DFT results

At the vdW-DF-cx level, double perovskite tricalcium tungstate (+1.6% biaxial strain in the (001) plane) shows a computed bandgap of 3.05 eV. Measurements on unstrained Ca3WO6 (P21/c) find a band gap of 3.6 eV (powder, diffuse reflectance).

At the PET-OMat-S (machine-learned potential) level, PtNiGeSi (Pm) shows a lowest optical-branch frequency at the BZ center (negative for an imaginary mode) of 70.63 1/cm.

At the BLYP level, BiIn₃O₆ (R3) shows a direction-averaged hole mass mh (harmonic mean) of 2.907 m₀.

According to LDA, a 2D slab of lead monoxide has a computed lowest direct bandgap of 2.329 eV.

According to PBEsol, Ga₄P₃As (Amm2) (remark: doubtful) has a static dielectric constant ε0 of 13.3.

At the SevenNet-l3i5 (machine-learned potential) level, alpha-quartz SiO2 (P3121) (+1% uniaxial strain along [0001]) shows an energy relative to the unstrained structure of 0.357 meV atom⁻¹ and an axial stress under uniaxial loading (tensile positive) of 0.856 GPa.

At the MACE-MPA-0 (machine-learned potential) level, LiAg₂ (Fd3̄m) (+2% biaxial strain in the (001) plane, other dimensions held) shows an energy relative to the unstrained structure of 4.777 meV atom⁻¹ and a mean in-plane stress (negative in compression) of 1.784 GPa.

At the PET-OMat-S (machine-learned potential) level, PdNi3In2 (P-6m2) (-1.5% biaxial strain in the (0001) plane) shows a volume per atom of 16.2 Å3/atom.

At the LDA level, CoZnO₂ (P3m1) shows a net magnetization of 0.68 μ_B/atom.

According to PBEsol, Ru2Cu (Fm-3m) has a volume per atom of 14.5 Å3/atom.

At the MS2 level, a 2D slab of ScInSb₂Se₆ (remark: doubtful) shows an electron affinity χ of 4.52 eV.

At the PBE level, CsLaFeTaO₆ (F4̄3m) shows a maximum local spin moment of 3.988 μ_B.